With PW91, we obtain for C15 LuAl2 a V/N of 19 Å^3/atom.

With DFT (PBEsol), we obtain for Sn2Si3Ge5 (C2, #5) (-1% [100] uniaxial strain) a V/N of 24 Å^3/atom.

Calculations on hcp Pt with PET-OMat-S (machine-learned potential) yield a V/N of 16 Å^3/atom. As measured, Pt (Fm-3m) has a volume of 15.08 Å³/atom (diffraction).

Calculations on InGa3Sb4 (R3m, #160) (under 4 GPa pressure) with PBE+D3(BJ) yield a V/N of 28 Å^3/atom.

Calculations on SnGeO4 (Pnc2, #30) with DFT (PBE) yield a V/N of 11 Å^3/atom.

Calculations on LaOCl (P4/nmm) with WC yield a V/N of 19 Å^3/atom. Experiment gives it a volume of 19.47 Å³/atom (293 K, diffraction).

With DFT (PBEsol), we obtain for CdZnSeTe (P3m1, #156) a V/N of 28 Å^3/atom.

Calculations on ScTaO4 (P-4m2, #115) with r2SCAN meta-GGA yield a V/N of 11 Å^3/atom.

With PET-OMat-S (machine-learned potential), we obtain for Hf2Zr3Ga (P-6m2, #187) a V/N of 22 Å^3/atom.

Calculations on HfZrTi2Si8 (Cm, #8) (under biaxial strain of +0.5% in the (001) plane) with DFT (PBE) yield a V/N of 16 Å^3/atom.

Calculations on InNO4 (P3221, #154) (-2% [11-20] uniaxial strain) with SevenNet-0 (machine-learned potential) yield a V/N of 11 Å^3/atom.

Calculations on Sn2SSe (Pmn21, #31) (under biaxial strain of +3% in the (010) plane) with rev-vdW-DF2 yield a V/N of 27 Å^3/atom.

Calculations on InAl2GaPAs3 (Pm, #6) (under biaxial strain of +1% in the (001) plane) with DFT (PBEsol) yield a V/N of 24 Å^3/atom.

With PET-OMat-S+D3(BJ) (machine-learned potential), we obtain for InTe (C2/m) a V/N of 30 Å^3/atom. Measurements on InTe (Fm-3m) find a volume of 29.22 Å³/atom (diffraction).

Calculations on La2ZnSnO6 (R-3, #148) with MACE-MPA-0 (machine-learned potential) yield a V/N of 13 Å^3/atom.

With PBE+D3, we obtain for Pb2Si2CGe3 (Pm, #6) a V/N of 24 Å^3/atom.

Calculations on CdS (P63mc, #186) (initial structure: P63mc) with r2SCAN meta-GGA yield a V/N of 25 Å^3/atom. In experiments on CdS (F-43m), the volume is 24.81 Å³/atom (diffraction).

With DFT-LDA, we obtain for Ga3P2As (P3m1) a V/N of 21 Å^3/atom.

With DFT (PBEsol), we obtain for RuCo (P3m1) (+0.8% uniaxial strain along [0001]) a V/N of 12 Å^3/atom.

With CHGNet 0.3.0 (machine-learned potential), we obtain for CaMg9Co2 (P6/mmm, #191) a V/N of 22 Å^3/atom.

With DFT (PBE), we obtain for Co (Fm-3m) a V/N of 11 Å^3/atom. In the lab, it shows a volume of 11.17 Å³/atom (diffraction).

Calculations on Ag (Fm-3m) (at 4 GPa) with EAM (force field) yield a V/N of 17 Å^3/atom. In the lab, Ag (Fm-3m) at ambient pressure shows a volume of 16.87 Å³/atom (diffraction).

With RPBE, we obtain for Ta2O5 (Cmmm, #65) a V/N of 14 Å^3/atom. When Ta2O5 (Pmmm) is measured, the volume is 12.73 Å³/atom (diffraction).

With MACE-MPA-0 (machine-learned potential), we obtain for Sn3SSe2 (P-3m1) (at 1.5 GPa) a V/N of 26 Å^3/atom.